1. Ba₂LuWO₆ (space group Fm3̄m, no. 225): r2SCAN density of electronic states g(E) within roughly 0.4 eV on either side of the Fermi level 0.318 states/eV per atom
2. InGa₇P₆As₂ (space group Cm, no. 8): HSE06 calculated width of the largest electronic gap close to EF 1.867 eV, calculated E_LUMO − E_HOMO 1.867 eV
3. MoPd₂ (space group R3̄m, no. 166), (112̄0) facet, slab thickness = 11.0 Å: BLYP (remark: doubtful: it includes the strain energy of another functional's geometry) surface energy 1.26 J m-2
4. Ba3Hf2MnO9 (space group P-3m1), neutral H interstitial, 30-atom cell: HSEsol calculated width of the largest electronic gap close to EF 2.591 eV, calculated E_LUMO − E_HOMO 2.591 eV, total spin magnetic moment of the cell 7 μ_B, largest local magnetic moment (spin contribution) 3.690 μ_B
5. TiNi2Al5 (space group I4/mmm), (100) surface, 3.9 Å film: r2SCAN calculated bandgap energy 0.00 eV
6. Hf₃N₄ (hafnium(IV) nitride) (space group R3̄m, no. 166), (112̄0) facet, slab thickness = 8.5 Å: HSE06 calculated bandgap energy 1.70 eV; vs expt.: bulk Hf3N4 (cubic (c-Hf3N4), I-43d): band gap = 1.8 eV
7. tolbachite (CuCl2) (space group C2/m): rev-vdW-DF2 density of electronic states g(E) within roughly 0.2 eV on either side of the Fermi level 0.430 states/eV per atom, ⟨vF⟩ 1.684 10⁵ m/s, degree of spin polarisation around EF -6.70 %, largest local magnetic moment (spin contribution) 0.450 μ_B; vs expt.: ordered moment = 0.5 μB (for Cu, at 2 K, by neutron diffraction, on a powder)
8. CdBr₂ (cadmium bromide) (space group R3̄m, no. 166), two-dimensional (2D) nanosheet, layer count 1: LDA cleavage energy Ecl 0.21 J m-2
9. PtAu₈Ag₆ (space group R3̄, no. 148), (0001) facet, slab thickness = 11.6 Å: PBEsol surface energy 1.08 J m-2
10. CdZn₅Te₆ (space group Cm, no. 8): LDA calculated bandgap energy 0.83 eV
11. HfTiSe₂Te₂ (space group P3m1, no. 156), P atom occupying a Te lattice site (P_Te) (site 2 of 4), 1 out of 12: HSE06+D3(BJ) (remark: doubtful: it includes the strain energy of another functional's geometry) ΔE_sub 0.88 eV
12. Cu₂ZnSiTe₄ (space group Fmm2, no. 42): r2SCAN calculated bandgap energy 0.48 eV; vs expt.: Cu2ZnSiTe4 (stannite, I-42m): band gap = 1.47 eV (300 K, direct)
13. MnSnS3 (space group P21/m): vdW-DF density of electronic states g(E) within roughly 0.4 eV on either side of the Fermi level 0.328 states/eV per atom, degree of spin polarisation around EF -14.29 %, largest local magnetic moment (spin contribution) 3.872 μ_B
14. L12 UIr₃, (111) facet, slab thickness = 9.2 Å: MVS work function Φ 4.09 eV
15. HfTiTa₂Se₈ (space group P1̄, no. 2): r2SCAN+rVV10 density of electronic states g(E) within roughly 0.4 eV on either side of the Fermi level 0.422 states/eV per atom, ΔE_mix vs. C2/m TiTaSe₄ and C2/m HfTaSe₄ 2.167 meV per atom
16. HfZrPd₄In₂ (space group P6̄m2, no. 187), (112̄0) facet, slab thickness = 4.5 Å: HSE06 work function Φ 4.43 eV
17. MnTiVS4 (space group Cm), (010) surface, 4.9 Å film: r2SCAN (remark: doubtful) valence band maximum below the vacuum level 5.36 eV
18. Ca₂Ag₅Zn₅ (space group Pmmm, no. 47), Y atom occupying a Ca lattice site (Y_Ca) (next to 10 Ag and 8 Zn), 1 out of 4: vdW-DF-C09 density of electronic states g(E) within roughly 0.4 eV on either side of the Fermi level 0.445 states/eV per atom
19. anatase hafnium oxide (space group I4₁/amd, no. 141), (110) facet, slab thickness = 8.4 Å: r2SCAN valence band maximum below the vacuum level 6.61 eV
20. MgCd₂Cl₆ (space group C2/m, no. 12): rVV10 (remark: without LO-TO splitting) highest phonon wavenumber at q = 0 (without LO–TO splitting) 285 cm^-1
21. TaIrRh (space group P6₃/mmc, no. 194), (101̄0) facet, slab thickness = 7.6 Å: rMS-RPBEl (remark: doubtful: it includes the strain energy of another functional's geometry) surface energy 2.45 J m-2
22. Mg3Y3PdCuAl (space group P3), neutral Al-on-Y antisite, 27-atom cell: HSE06 density of electronic states g(E) within roughly 0.4 eV on either side of the Fermi level 0.537 states/eV per atom
23. Cd₂Zn₃Te₅ (space group Cm, no. 8), neutral Te vacancy (V_Te) (site 5 of 5), periodic cell with 30 atoms: r2SCAN calculated width of the largest electronic gap close to EF 1.491 eV, calculated E_LUMO − E_HOMO 1.491 eV; vs expt.: Cd0.4Zn0.6Te (alloy, zinc blende, F-43m): optical gap = 1.7 eV (film, direct; thermally evaporated, annealed at 400 C in Ar, UV-VIS-NIR spectroscopy)
24. GdInO₃ (gadolinium indate) (space group Pnma, no. 62), (100) facet, slab thickness = 8.8 Å: HSE06 valence band maximum below the vacuum level 6.60 eV
25. AuAg (space group Pmma, no. 51), (110) facet, slab thickness = 12.2 Å: rev-vdW-DF2 (remark: doubtful: it includes the strain energy of another functional's geometry) surface energy 1.22 J m-2
26. K₂CuNbSe₄ (space group Fddd, no. 70), (010) facet, slab thickness = 10.0 Å: HISS calculated minimum vertical band gap 2.301 eV
27. Sc₂O₂ClBr (space group Pmm2, no. 25), two-dimensional (2D) nanosheet, layer count 1: G0W0+BSE binding energy of the lowest zero-momentum exciton 1.423 eV, EX (lowest bright state) 5.842 eV
28. Cd₂Zn₃Se₅ (space group I4̄m2, no. 119), Ga atom occupying a Zn lattice site (Ga_Zn) (site 1 of 2), 1 out of 9: r2SCAN+SOC (remark: doubtful: it includes the strain energy of another functional's geometry) ΔE_sub 1.51 eV
29. Hf3InN (space group Cmcm), Pb substituting for In, 1 in 6: PBEsol density of electronic states g(E) within roughly 0.4 eV on either side of the Fermi level 0.488 states/eV per atom
30. AuCu₆In (space group P6̄m2, no. 187): rSCAN density of electronic states g(E) within roughly 0.4 eV on either side of the Fermi level 0.256 states/eV per atom
31. ScHfN₂ (space group R3̄m, no. 166), neutral Hf vacancy (V_Hf), 28-atom supercell, elemental reference states: r2SCAN defect formation energy 3.14 eV
32. LaAg₅ (space group F4̄3m, no. 216), neutral interstitial B atom (Bᵢ), in the lanthanum-rich limit, using a cell of 24 atoms: WC (remark: doubtful: it includes the strain energy of another functional's geometry) defect formation energy 1.74 eV